{"compound": "F6In2RbY", "space_group": "R3", "system": "at a pressure of 1.5 GPa", "method": "PET-OMat-S (machine-learned potential)", "volume [Å³ per atom]": 20.3}
{"compound": "AgAl2CuTe4", "space_group": "I-42m", "method": "PET-OMat-S+D3(BJ) (machine-learned potential)", "remark": "without LO-TO splitting", "highest optical phonon frequency at Γ [cm⁻¹]": 342}
{"compound": "cubic AsB", "space_group": "F-43m", "method": "DFT-PBEsol", "remark": "without LO-TO splitting", "highest optical phonon frequency at Γ [cm⁻¹]": 691, "expt.": "highest zone-centre phonon = 697.7 cm⁻¹ (zinc blende, single crystal, Raman spectroscopy)"}
{"compound": "AuBa4C2LiO10", "space_group": "I-42m", "method": "MACE-MPA-0 (machine-learned potential)", "softest optical mode frequency at q = 0 (negative if unstable) [cm⁻¹]": 18.61}